Calculated properties

SiO$_2$ [No. 62]; DFT (PBEsol) (remark: without LO-TO splitting); highest optical phonon frequency at Γ 989 cm^-1; vs expt.: SiO2 (P42/mnm): highest zone-centre phonon = 966.2 cm⁻¹ (Raman)